Simulation summary

ordered PbHf0.5Ti0.5O3 [#99] by SCAN (remark: doubtful: it includes the strain energy of another functional's geometry) -> formation energy from the elements -2.69 eV per atom
Li4Pt2AgAl [R-3m] by PBE (remark: doubtful: it includes the strain energy of another functional's geometry) -> formation energy from the elements -0.43 eV per atom
ScB2N3 [C2/m] by PET-OMAD-S (machine-learned potential) (remark: doubtful: it includes the strain energy of another functional's geometry) -> formation energy from the elements -1.24 eV per atom
Sb6SSe4Te4, sheet by PET-OMat-S+D3(BJ) (machine-learned potential) -> formation energy from the elements -0.16 eV per atom
CuAgBr2 [#115] by PBEsol -> formation energy from the elements -0.35 eV per atom
ZrSiGe2 [#8] by PBE -> formation energy from the elements -0.14 eV per atom
ordered MoTe1.75S0.25 [#8] by LDA (remark: doubtful: it includes the strain energy of another functional's geometry) -> formation energy from the elements -0.37 eV per atom
GeBiSbTe4, ultrathin sheet by PBEsol (remark: doubtful: it includes the strain energy of another functional's geometry) -> formation energy from the elements -0.11 eV per atom
Cu2Al3 [R-3m] by PBEsol -> formation energy from the elements -0.10 eV per atom
ordered Sn0.5Ge0.5Te [#31] by LDA -> formation energy from the elements -0.16 eV per atom
PbHgSe2 [#166] by PBE -> formation energy from the elements -0.28 eV per atom
Ca2TlTaO6 [#123] by r²SCAN+D3(BJ) -> formation energy from the elements -2.41 eV per atom
lithium monoboride (LiB) [#194] by PBEsol -> formation energy from the elements -0.13 eV per atom
ZnInAlO4 [#74] by LDA (remark: doubtful: it includes the strain energy of another functional's geometry) -> formation energy from the elements -2.28 eV per atom
InAgZr2O6 [#121] by PBE -> formation energy from the elements -2.27 eV per atom
LaInTe3 [#156] by PBE+D3(BJ) -> formation energy from the elements -0.83 eV per atom
A15 Mo3Pt [Pm-3n] by LDA (remark: doubtful: it includes the strain energy of another functional's geometry) -> formation energy from the elements -0.13 eV per atom
LuGa2AlO6 [#146] by r²SCAN -> formation energy from the elements -2.77 eV per atom
LiGa2 [#225] by PET-OMAD-S (machine-learned potential) -> formation energy from the elements -0.01 eV per atom
In2GaAs3 [#119] by PBE+D3(BJ) -> formation energy from the elements -0.21 eV per atom
Ta5CrC6 [#12] by PET-OMat-S (machine-learned potential) -> formation energy from the elements -0.48 eV per atom
NbMoCu6 [#187] by PET-MAD-S 1.6 (machine-learned potential) -> formation energy from the elements 0.25 eV per atom
HfZr2N3 [C2/m] by TPSS (remark: doubtful: it includes the strain energy of another functional's geometry) -> formation energy from the elements -1.86 eV per atom
karrooite (magnesium dititanate) [#63] by PBEsol -> formation energy from the elements -3.11 eV per atom [experiment: formation enthalpy = -3.251 eV/atom (298 K, NIST-JANAF thermochemical tables)]